At the DFT-r2SCAN level, BaCa3Zn2N2As2 [Pm] shows a computed minimum vertical band gap of 1.297 eV.

According to PET-OMat-S (machine-learned potential), zircon-type GdVO$_{4}$ (+0.75% (100) biaxial strain) has an E(ε) − E(0) of 1.373 meV per atom and a mean in-plane stress σ$_{∥}$ (positive = tensile) of 2.033 GPa.

At the PET-OMat-S (machine-learned potential) level, ScTiCo$_{2}$ [P4/mmm, #123] shows a Voigt–Reuss–Hill shear modulus of 51.10 GPa, an E$_{VRH}$ of 135.5 GPa, an elastic modulus C$_{11}$ of 189.5 GPa, an elastic modulus C$_{12}$ of 89.44 GPa, an elastic modulus C$_{13}$ of 105.3 GPa and an elastic modulus C$_{33}$ of 188.7 GPa.

According to DFT-PBEsol, LaLuAg$_{2}$O$_{6}$ [R32, #155] has a V/N of 12.7 Å^3/atom.

At the vdW-DF-cx level, ordered CsCaP$_{0.5}$As$_{0.5}$ [P2$_{1}$/m, #11] (remark: doubtful: it includes the strain energy of another functional's geometry) shows a configurational energy (P4mm ordering taken as zero) of -0.334 meV per atom.

According to revTPSS, CdO [Fm-3m] (+2% biaxial strain in the (001) plane) has a V/N of 13.5 Å^3/atom. When unstrained CdO (Fm-3m) is measured, the volume is 12.95 Å³/atom (diffraction).

At the rVV10 level, CH$_{4}$N$_{2}$Se [P$\bar{4}$2$_{1}$m, #113] (+1% (001) biaxial strain) (remark: doubtful) shows a hole effective mass (harmonic mean over directions) of 2.126 m0.

According to DFT-r2SCAN, BaAlCuTe$_{2}$Se [Cmc2$_{1}$, #36] has a hole effective mass (harmonic mean over directions) of 0.779 m0.

At the MACE-MPA-0 (machine-learned potential) level, CoPd$_{4}$Sn$_{5}$ [P4/mmm, #123] shows a formation energy of -0.26 eV/atom.

At the HSE12 level, CoNb$_{2}$O$_{6}$ [P4$_{2}$/mnm, #136] shows a largest single-site spin moment (m$_{max}$) of 2.731 Bohr magnetons.

According to DFT-PBEsol, BaCeCo2O6 [P4/mmm] (at 6 GPa) has a cell length a of 3.741 Å, a lattice parameter c of 7.532 Å, a volumetric mass density of 7.740 g/cm^3, a nearest-neighbor distance averaged over all atoms of 2.021 Å, a distance from oxygen to the closest atom in its first coordination shell of 1.881 Å and a longest O bond length in the first coordination shell of 1.886 Å.

According to r²SCAN+rVV10, MnCoNiAu$_{6}$ [Cm, #8] (remark: doubtful: it includes the strain energy of another functional's geometry) has a formation energy of -0.02 eV/atom.